Simulation summary

According to DFT-PBE, NbMn2Al [Fm-3m] (on the lattice of NbRu2Al) has a magnetic moment per atom of 0.50 μ_B/atom.
At the PET-OMAD-S (machine-learned potential) level, ReSTe [Pm, No. 6] (remark: doubtful: it includes the strain energy of another functional's geometry) shows a formation enthalpy of -0.14 eV/atom.
According to vdW-DF, FePd₂Ni₃ [P4mm, No. 99] (with the lattice vectors of FeCo₂Ni₃) has an average DOS within approximately ±0.2 eV of the Fermi level of 1.172 states/eV per atom, a spin polarisation in the vicinity of the Fermi level of -62.01 % and a maximum local spin moment of 2.581 μ_B.
At the SCAN level, simple cubic Ge shows an average DOS within approximately ±0.2 eV of the Fermi level of 0.448 states/eV per atom and a Fermi velocity averaged over the Fermi surface of 14.91 10⁵ m/s.
According to DFT (LDA), simple cubic Bi [Pm-3m] has a V/N of 32.8 Å3/atom. Experimentally, Bi (R-3m) has a volume of 35.39 Å³/atom (diffraction).
According to SevenNet-l3i5 (machine-learned potential), Mo4TiN5 [R-3m] has a formation enthalpy of -0.45 eV/atom.
According to DFT-PBEsol, ordered Sn₀.₅Ge₀.₅O₂ [I4₁/a, No. 88] has an electron effective mass m* of 0.16 mₑ.
At the DFT-PBE level, ferroelectric LiTaO₃ (uniaxially strained by -1.6% along [0001]) shows a calculated minimum direct band gap of 3.944 eV. Experiment gives unstrained LiTaO3 (R3c) a smallest direct gap of 4.9 eV (298 K).
At the SevenNet-0 (machine-learned potential) level, TiTaNbN₃ [Imm2, No. 44] shows a formation enthalpy of -1.24 eV/atom.
At the SevenNet-l3i5 (machine-learned potential) level, ScInGa₂S₆ [P-3m1, No. 164] shows a formation enthalpy of -0.80 eV/atom.
At the DFT-PBE level, ordered K₀.₅Rb₁.₅NiO₂ [Amm2, No. 38] (biaxial ε_∥ = -1.2%, (001) plane) shows a V/N of 22.6 Å3/atom.
At the r2SCAN+D3(BJ) level, KScHf₂O₆ [Amm2, No. 38] (remark: doubtful: it includes the strain energy of another functional's geometry) shows a formation enthalpy of -3.39 eV/atom.